First-principles data

## wolframite-type ScTaO₄, -0.75% (010) biaxial strain
SevenNet-0 (machine-learned potential) results
softest optical mode frequency at q = 0 (negative if unstable): 98.29 cm⁻¹

## TaPdAl [I4mm]
rev-vdW-DF2 results
mean atomic volume: 16 A^3/atom

## RbAlPH [P6₃mc]
PBEsol results
mean atomic volume: 21 A^3/atom

## GaSbO₄ [P2₁/c]
r2SCAN results
electron effective mass: 0.26 m0

## Zn2SeS [P-4m2]
PBEsol+D3 results
remark: doubtful: it includes the strain energy of another functional's geometry
ZnS–ZnSe mixing energy (F4̄3m endmembers as reference): 9.024 meV atom⁻¹

## SrScNiAs₂ [I4̄m2]
r2SCAN results
remark: without LO-TO splitting
highest-frequency Γ mode without LO–TO splitting: 309 cm⁻¹

## Li₂ReBr₂Cl₄ [P1̄]
rVV10 results
remark: not the ground state
mean atomic volume: 23 A^3/atom

## CdAlAsSe [R3m], -2% (0001) biaxial strain
HSE06 results
theoretical smallest valence-to-conduction band gap at the same k-point: 1.949 eV

## NbV5N3 [Cm]
PBEsol results
theoretical band gap E_g: 0.0 eV

## CuAu-ordered CuAlSe2 [P-4m2]
r2SCAN+D3(BJ)-ATM results
mean atomic volume: 21 A^3/atom
experimental value: CuAlSe2 (I-42d): volume 21.54 Å³/atom (diffraction)

## BaSrIrNiO₆ [F4̄3m]
rev-vdW-DF2+SOC results
total magnetic moment per atom: 0.4 Bohr magnetons per atom

## LiSr₂AgO₄ [P4/mmm]
AM05 results
electron effective mass: 1.07 m0

## CaCd₃ [Pm3̄m], at the lattice parameters of CaIn₃
MS1 results
D(E) averaged from about 0.2 eV below to about 0.2 eV above E_F: 0.552 states/eV per atom
average v_F: 8.585 10⁵ m/s

## Na₂Li₄PSb [Pmm2]
PBEsol results
remark: doubtful
orientationally averaged electronic relative permittivity ε_r,∞: 7.941
long-wavelength index of refraction (isotropic average): 2.818

## MgY₄Se₇ [Cm], under uniaxial strain of +1% in the [010] direction
MACE-MPA-0 (machine-learned potential) results
mean atomic volume: 26 A^3/atom

## NbAuAl [P-6m2]
HSE06 results
remark: doubtful: it includes the strain energy of another functional's geometry
E − E(P63/mmc): 36.78 meV atom⁻¹

## L12 Ni₃Ge, under uniaxial strain of +1.6% in the [111] direction
LDA results
D(E) averaged from about 0.2 eV below to about 0.2 eV above E_F: 0.565 states/eV per atom
average v_F: 1.469 10⁵ m/s
energy relative to the unstrained structure: 2.579 meV atom⁻¹
σ_uniaxial (tensile > 0): 4.915 GPa

## ZnCd₃SSe₂Te [Cm], under uniaxial strain of +2% in the [010] direction
PBEsol results
mean atomic volume: 27 A^3/atom

## Al₆N₅P [P31m], +1.2% (0001) biaxial strain
r2SCAN results
ε_⊥ (normal to the (0001) plane): -0.657 %

## Mo₂Ni [I4/mcm]
PBEsol results
theoretical band gap E_g: 0.0 eV

## CaNi₄S₆O₂ [R3̄m]
PBEsol results
polycrystalline longitudinal elastic wave velocity v_l: 4.877 km/s
transverse wave speed c_T in a polycrystalline solid: 2.493 km/s
θ_D from the mean sound velocity: 316.1 K

## Cd₄Zn₂Se₃STe₂ [C2]
PBEsol results
mean atomic volume: 27 A^3/atom

## ScInN2 [Pmmn], -1% uniaxial strain along [001]
r2SCAN results
remark: without LO-TO splitting
highest-frequency Γ mode without LO–TO splitting: 592 cm⁻¹

## LiAgGa₂Se₃Te [P1], at the lattice parameters of LiAgAl₂Se₃Te
PBE0 results
theoretical band gap E_g: 2.8 eV